Within hybrid DFT (HSE06), Cl replacing O (Cl(O)) (next to 1 Se and 1 V) in VSeO4 (P21/c, #14) (6.25% Cl-doped) (remark: doubtful) is found to have a calculated width of the largest electronic gap close to EF of 0.986 eV.
In the lab, SiC (F-43m) shows a band gap of 2.4 eV (3C, 300 K). Within SCAN, 3C-SiC is found to have a calculated width of the largest electronic gap close to EF of 1.724 eV and a calculated energy separation between the highest filled and lowest empty states of 1.724 eV.
Within DFT (PBE), SnGeSi2O8 (C2) is found to have a calculated width of the largest electronic gap close to EF of 3.517 eV and a calculated energy separation between the highest filled and lowest empty states of 3.517 eV.
Ga5InN6 (P3m1, #156) was studied in hybrid DFT (HSE06), where its calculated width of the largest electronic gap close to EF equals 1.855 eV and its calculated energy separation between the highest filled and lowest empty states equals 1.855 eV.
Within DFT (r2SCAN), Ga replacing Hf (Ga(Hf)) (site 1 of 2) in Hf2NiFeO6 (R3, #146) (25% Ga-doped) (remark: doubtful) is found to have a calculated width of the largest electronic gap close to EF of 1.501 eV.
Ti substituting for Zr in HfZrO4 (Cmmm) (1 in 4) was studied in DFT (PBEsol), where its calculated width of the largest electronic gap close to EF equals 2.763 eV and its calculated energy separation between the highest filled and lowest empty states equals 2.763 eV.
A neutral I antisite on the Cl site (I(Cl)) in Cs2ClI (R-3m, #166) (supercell size: 28 atoms) was studied in DFT (PBE), where its calculated width of the largest electronic gap close to EF equals 4.189 eV and its calculated energy separation between the highest filled and lowest empty states equals 4.189 eV.
Within DFT (PBEsol), Hf3SnO8 (Immm) is found to have a calculated width of the largest electronic gap close to EF of 2.658 eV and a calculated energy separation between the highest filled and lowest empty states of 2.658 eV.
Se replacing Te (Se(Te)) in HgCdSTe (R3m, #160) (1-in-7 replacement) was studied in hybrid DFT (HSE06), where its calculated width of the largest electronic gap close to EF equals 0.275 eV and its calculated energy separation between the highest filled and lowest empty states equals 0.275 eV.
A neutral Ge-site vacancy (V(Ge)) (site 2 of 2) in Ge3SiO8 (C2, #5) (supercell size: 24 atoms) was studied in HSE06@PBE (remark: doubtful), where its calculated width of the largest electronic gap close to EF equals 2.396 eV.
ZnCd2S3 (P3m1, #156) was studied in rev-vdW-DF2, where its calculated width of the largest electronic gap close to EF equals 1.074 eV and its calculated energy separation between the highest filled and lowest empty states equals 1.074 eV.
Experimentally, ZnMgO2 (alloy, P63mc) has a band gap of 4.5 eV (film). ZnMgO2 (Cm, #8) was studied in DFT (PBEsol), where its calculated width of the largest electronic gap close to EF equals 1.760 eV and its calculated energy separation between the highest filled and lowest empty states equals 1.760 eV.
Br replacing S (Br(S)) in MoWSTe3 (P3m1, #156) (1-in-4 replacement) was studied in DFT (LDA), where its calculated width of the largest electronic gap close to EF equals 0.275 eV and its calculated energy separation between the highest filled and lowest empty states equals 0.000 eV.
Within DFT (PBE), a neutral Ge vacancy (site 3 of 4) in Ge6TeSe5 (Cm) (36-atom cell) is found to have a calculated width of the largest electronic gap close to EF of 0.445 eV and a calculated energy separation between the highest filled and lowest empty states of 0.000 eV.
ZnCdSeTe (P3m1, #156) was studied in DFT (LDA), where its calculated width of the largest electronic gap close to EF equals 0.379 eV and its calculated energy separation between the highest filled and lowest empty states equals 0.379 eV.
Within HSEsol, perovskite CdCsF3 is found to have a calculated width of the largest electronic gap close to EF of 5.250 eV and a calculated energy separation between the highest filled and lowest empty states of 5.250 eV.